Simulation summary

crystal	space group	case	theory	remark	result	measured
Y$_2$Ta$_2$O$_9$	C2/m	-	MACE-MPA-0 (machine-learned potential)	-	ΔH$_f$ -2.98 eV atom⁻¹	-
3R-TaS$_2$	-	pressure: 0.5 GPa	rev-vdW-DF2	-	volume per atom 19.1 Å3/atom	TaS2 (Fmm2) at ambient pressure: volume = 35.06 Å³/atom (diffraction)
Cu$_4$InAu$_3$Sn$_4$	P4mm	+0.8% isotropic strain within the (001) plane	GGA-PBE	-	ε$_⊥$ (normal to the (001) plane) -0.630 %	-
CuRuMoNi	F$\bar{4}$3m	-	GGA-PBEsol	-	mean Fermi speed 2.212 10⁵ m/s	-
Ti$_2$PdAu	Pmm2	uniaxial strain ε = +0.75% along [001]	GGA-PBEsol	-	electronic DOS in a window of about ±0.2 eV centered on the Fermi energy 1.126 states/eV per atom; mean Fermi speed 2.645 10⁵ m/s; strain energy per atom 0.579 meV/atom; applied uniaxial stress (σ > 0 for tension) 1.538 GPa	-
In$_2$Al$_2$P$_3$Sb	Amm2	Imm2 configuration	rev-vdW-DF2	-	configurational energy (Cmm2 ordering taken as zero) 8.865 meV/atom	-
ZnC$_6$	P6/mmm	-	r2SCAN+rVV10	doubtful: the gap is so narrow that the bands may be crossed or inverted	computed energy band gap 0.03 eV	-
L12 ScIr$_3$	Pm$\bar{3}$m	-	optB86b-vdW	doubtful	mean Fermi speed 4.070 10⁵ m/s	-
Lu$_{12}$Ni$_6$In	Im$\bar{3}$	-	GGA-PBE	-	computed E$_g$ sampled on the k-grid (possibly larger than the full-zone gap, set to 0 when less than 0.1 eV) 0.00 eV	-
BaSb$_2$	P2$_1$/m	uniaxial strain ε = -2.4% along [001]	GGA-PBEsol	-	a-axis lattice constant 5.244 Å; b-axis length 4.408 Å; c-axis length 8.931 Å; ρ$_{calc}$ 6.256 g cm⁻³; nearest-neighbor distance averaged over all atoms 3.109 Å; min. Sb–1NN distance 2.897 Å	-
MnSb2F12	-	sheet, +1.5% uniaxial strain in its plane, at right angles to a shortest lattice vector, other dimensions held	r2SCAN+rVV10	-	net magnetic moment μ 0.33 μ_B/atom	-
Li$_2$CdMn$_3$O$_8$	R$\bar{3}$m	+3% equibiaxial strain in (11$\bar{2}$0), other strain components zero	GGA-PBE	-	nearest-neighbor distance averaged over all atoms 1.940 Å; min. O–1NN distance 1.886 Å; first-shell O bond distance (max.) 1.978 Å	-
ordered Ge$_{0.125}$Si$_{0.875}$C	P3m1	uniaxial strain ε = +1.5% along [0001]	PBE+D3(BJ)	-	computed energy band gap 1.88 eV	-
Hf$_2$S$_2$SeTe	Pm	uniaxial strain ε = -0.5% along [010]	PBE+D3(BJ)	-	strain energy per atom 0.206 meV/atom; applied uniaxial stress (σ > 0 for tension) -0.490 GPa	-
TaO$_2$F	P4/mmm	-	DFT-LDA	doubtful: it includes the strain energy of another functional's geometry	ΔH$_f$ -3.22 eV atom⁻¹	-
YInTeSe	R3m	-	DFT-LDA	-	ΔH$_f$ -1.16 eV atom⁻¹	-
ordered FeSn$_{0.25}$Si$_{0.75}$	R3	-	GGA-PBE	-	volume per atom 12.5 Å3/atom	-
4H hexagonal Ag	-	relaxed from P63/mmc	PET-OMAD-S (machine-learned potential)	-	volume per atom 16.6 Å3/atom	volume = 18.04 Å³/atom (diffraction)
Na$_3$BrI$_2$	P$\bar{3}$m1	+3% isotropic strain within the (0001) plane	PET-OMAD-S (machine-learned potential)	-	volume per atom 31.5 Å3/atom	-
PbSb$_4$Te$_7$	P$\bar{3}$m1	-	MACE-MPA-0 (machine-learned potential)	doubtful: it includes the strain energy of another functional's geometry	ΔH$_f$ -0.19 eV atom⁻¹	-
KLaSn$_2$O$_6$	P4/mmm	-	GGA-PBEsol	-	ρ$_{calc}$ 6.339 g cm⁻³; nearest-neighbor distance averaged over all atoms 2.185 Å; a-axis lattice constant 4.048 Å; c-axis length 8.176 Å; mean bond length between the La site and its 12 nearest neighbours 2.744 Å	-
FeSi	F$\bar{4}$3m	-	PET-OMat-S (machine-learned potential)	-	volume per atom 17.2 Å3/atom	-
TaSnSe4	P-3m1	-	r2SCAN+rVV10	-	volume per atom 24.3 Å3/atom	-
KNaZn$_2$F$_6$	Fm$\bar{3}$m	uniaxial strain ε = +3% along [001]	revPBE+D3(BJ)	-	CBM effective mass 0.46 m0	-